Within HSE06, monoclinic HfTe$_3$ (P2$_1$/m) is found to have a density of states within about 0.4 eV of the Fermi level of 0.219 states/eV per atom.

A Zr$_{Al}$ center (6-fold site) in trigonal Cu$_2$Al$_3$ (P$\bar{3}$m1) (1 out of 27) was studied in r2SCAN, where its lattice constant a equals 4.142 Å, its lattice constant c equals 4.991 Å, its mean distance from the doped site to its 6 nearest neighbours equals 2.647 Å and its change in volume per atom equals 1.926 %.

tetragonal CsNaTe(100) surface (P4/nmm) (film thickness 5.2 Å) was studied in HISS, where its electron affinity equals 1.0 eV.

A neutral Pt vacancy in PtNiAgAl3 (P3m1) (24-atom cell, from the pure elements) was studied in vdW-DF3-opt1 (remark: doubtful: it includes the strain energy of another functional's geometry), where its formation energy equals 1.2 eV.

tetragonal K$_2$UO$_4$ (I4/mmm) was studied in HSEsol, where its theoretical band gap equals 4.0 eV.

LaY2Ag6Al6 (Fmmm) was studied in TM, where its theoretical band gap equals 0.0 eV.

Within HSEsol, a neutral V$_{Ir}$ center in rhombohedral Sc$_4$IrNiCu$_2$ (R$\bar{3}$m) (32 atoms/cell) is found to have a density of states within about 0.4 eV of the Fermi level of 0.522 states/eV per atom.

Within AM05, a neutral C$_{i}$ center in tetragonal Rh$_4$Ni (I4/mmm) (25 atoms/cell) is found to have a density of states within about 0.4 eV of the Fermi level of 1.410 states/eV per atom.

A neutral V$_{Ta}$ center (next to 5 Si, 6 Ta and 4 Ti) in orthorhombic Ti$_5$Ta$_5$Si$_6$ (Amm2) (32-site supercell, all Δμ = 0 relative to the elemental phases) was studied in PET-OMat-S (machine-learned potential), where its formation energy equals 3.3 eV.

Within rev-vdW-DF2, a neutral Se$_{i}$ center in hexagonal TaWSe$_4$ (P$\bar{6}$m2) (24 atoms/cell) (remark: doubtful: the cells may differ in a second way, such as a distortion that only some of them made, so their differences needn't come from the stated change) is found to have a density of states within about 0.4 eV of the Fermi level of 0.347 states/eV per atom.

Within HSE06+D3(BJ), an Ag$_{Zr}$ center in monoclinic ZrS$_3$ (P2$_1$/m) (1 out of 8) is found to have a theoretical gap between filled and empty levels of 0.584 eV, a net spin moment of the cell of 1 μB and a largest spin moment on one atom of 0.177 μB.

Ti substituting for Al (next to 1 Cl) in Al2Te2ClI (Cm) (1 in 12) was studied in RS-DDH, where its theoretical widest gap near the Fermi level equals 3.070 eV, its theoretical gap between filled and empty levels equals 3.070 eV, its net spin moment of the cell equals 1 μB and its largest spin moment on one atom equals 0.846 μB.

Ga3B3NAs5 (P2) was studied in TM (remark: doubtful: the cell isn't fully relaxed), where its theoretical gap between filled and empty levels equals 0.000 eV.

Within SCAN+rVV10, a neutral Ni interstitial in BaNi4Au8 (I4/mmm) (26-atom cell) is found to have a density of states within about 0.4 eV of the Fermi level of 0.909 states/eV per atom.

Within PBEsol, a Se$_{As}$ center in cubic CoAsTe (P2$_1$3) (1 out of 16) is found to have a theoretical widest gap near the Fermi level of 0.317 eV and a theoretical gap between filled and empty levels of 0.000 eV.

A neutral V$_{Tl}$ center in rhombohedral KTlCl$_2$ (R$\bar{3}$m) (28-site supercell, all Δμ = 0 relative to the elemental phases) was studied in LDA (remark: doubtful: it includes the strain energy of another functional's geometry), where its formation energy equals 2.5 eV.

Within r²SCAN+rVV10, a Cl$_{O}$ center (site 2 of 3) in α-BaZrP$_2$O$_8$ (1 out of 32) is found to have a net spin moment of the cell of 1 μB and a largest spin moment on one atom of 0.232 μB.

Within HSE06, Ba3Ca3Mg2 (C2/m) is found to have a theoretical band gap of 0.0 eV.

rosiaite-type CaSb$_2$O$_6$ was studied in HSE06, where its theoretical band gap equals 4.8 eV. Measurements on CaSb2O6 (P-31m) find a band gap of 5.0 eV (powder, optical).

Within MS-B86bl, Se substituting for P (site 2 of 2) in InGa2PAs2 (P3m1) (1 in 8) (remark: doubtful: it includes the strain energy of another functional's geometry) is found to have a substitution energy of 0.1 eV.

Within r²SCAN-L, a neutral B$_{i}$ center in rhombohedral La$_2$Rh$_3$Ge (R$\bar{3}$m) (24 atoms/cell) is found to have a density of states within about 0.4 eV of the Fermi level of 0.543 states/eV per atom.

monoclinic CsCl$_2$(010) surface (C2/m) (film thickness 9.4 Å) was studied in HSE06, where its ionization energy equals 6.6 eV.

Al substituting for Sn in SnGe4 (C2/m) (1 in 6) was studied in HSE06, where its density of states within about 0.4 eV of the Fermi level equals 0.057 states/eV per atom.

Within r²SCAN+SOC, orthorhombic Nb$_{16}$CuPt (Cmmm) (remark: doubtful: it includes the strain energy of another functional's geometry) is found to have an energy of mixing from Nb8Pt and Nb8Cu in the Fmmm structure of 1.123 meV/atom.